LAU-type SiO<sub>2</sub> containing 4 bridging NH groups by our DFT code (rVV10) => volumetric elastic modulus 36.4 GPa, static dielectric constant ε<sub>s</sub> 3.57, ρ 1.78 g/cm^3
Cl|Si1Ge2Si1|F at +2% strain with 25×10¹² electrons per cm² by Quantum ESPRESSO (PBE, charged gate) => Stark shift ΔE<sub>g</sub> -13 meV, gate voltage 1.59 V, capacitive equivalent oxide thickness (CET) 1.63 nm
calcium gallate [Fd-3m] by DFT (r2SCAN) => theoretical minimum vertical gap between the valence and conduction bands 3.59 eV
Sc<sub>2</sub>MgZrAs<sub>4</sub> [Cmmm] by DFT (r2SCAN) => volume 20.7 Å^3/atom
HfO2: monoclinic HfO2 with 2 C and 1 N added, and 1 O removed, in charge state +1, structure 916b61 by our DFT code (PBEsol) => energy difference ΔE with respect to the starting configuration -0.99 eV
wurtzite beryllium selenide by hybrid DFT (HSE06) => theoretical VBM–CBM gap 4.12 eV [measured: BeSe (F-43m): band gap = 4.0 eV]
(111) C15 Laves phase BaPd<sub>2</sub> surface [Fd-3m] by DFT-PBE => WF 2.23 eV
Cs2NiF6 [Fm-3m] by G0W0 with the Bethe-Salpeter equation (from r²SCAN) (remark: estimated for the indirect exciton, with the direct one at 1.36 eV) => theoretical E<sub>g</sub>^opt (G0W0+BSE) 1.25 eV
Ba<sub>3</sub>Pd<sub>8</sub> [R3m] by BEEF-vdW => magnetic moment 0.00 Bohr magnetons per atom
Tm<sub>2</sub>SiI<sub>2</sub> [R-3m] by rev-vdW-DF2 => E<sub>form</sub> -1.14 eV/atom
YAlS3 [Pnma] by hybrid DFT (HSE06) => theoretical minimum vertical gap between the valence and conduction bands 3.48 eV
Pt-terminated Pt/Ir bilayer on Ru(0001) with an imposed strain of −1.5% at T = 300 °C and P = 10000 Pa by RPBE => minimum energy change for swapping with a second-layer atom 0.76 eV, E<sub>act</sub> for O + H 0.61 eV, barrier to reaction between OH and H 0.24 eV
W Σ3(111) grain boundary with two B atoms by our DFT code (PBE) => excess energy per unit grain boundary area -0.408 J/m2, interfacial work of separation 5.05 J/m2, grain-boundary embrittlement energy E<sub>emb</sub> -0.569 eV per solute
LaCuSi [P6<sub>3</sub>/mmc] by DFT (r2SCAN) => ρ 5.95 g/cm^3, energy above the convex hull of competing phases -42 meV per atom, E<sub>coh</sub> 4.84 eV/atom, density of states at the Fermi energy 0.25 per eV per atom
ScRh2Ge [I4/mmm], (112) surface by RPBE => E<sub>ads</sub> of CH<sub>3</sub> (RPBE) 0.90 eV, adsorption energy of atomic carbon at the GGA-RPBE level 2.86 eV, RPBE adsorption energy of C relative to that of CH<sub>3</sub> 1.96 eV
Ga3AlO6 [R3], F on O's site by a hydrogen-like model (on r²SCAN's band mass) (remark: a hydrogen-like estimate) => dopant donor level below the CBM (HSE06) 0.02 eV, min(E<sub>T</sub> − E<sub>V</sub>, E<sub>C</sub> − E<sub>T</sub>) for the deepest defect level in HSE06 0.02 eV
Th<sub>4</sub>Rh<sub>4</sub>PbSn [Pmmm] by DFT (r2SCAN) => ρ 11.53 g/cm^3, energy above the convex hull of competing phases 25 meV per atom, E<sub>coh</sub> 6.05 eV/atom, density of states at the Fermi energy 0.55 per eV per atom
Sr<sub>2</sub>GdAlO<sub>5</sub> [Fmmm] by DFT (r2SCAN) => largest site-resolved magnetic moment 6.86 μ_B, spontaneous magnetization 0.00 T, FM stabilisation energy against the most favourable competing order -1 meV per magnetic atom
(112) SrPd<sub>2</sub>Si<sub>2</sub> surface [I4/mmm] by r²SCAN+rVV10 => WF 3.75 eV
YZnAsO [P4/nmm] by hybrid DFT (HSE06) => theoretical minimum vertical gap between the valence and conduction bands 1.81 eV [measured: band gap = 1.9 eV (optical)]
La2Ac [P6/mmm] by DFT-PBE => volume 39.5 Å^3/atom
CsSi2(NH)(NH2)N2 [P21] by r²SCAN+rVV10 => volume 11.7 Å^3/atom
Cu with 0.067% Zr, 120 nm grains and Σ5(310) boundaries by PBE segregation energy in McLean's isotherm => residual solute content in the grains 0.000 at%
LiSnOBr [P21/m] by rev-vdW-DF2 => volume 21.0 Å^3/atom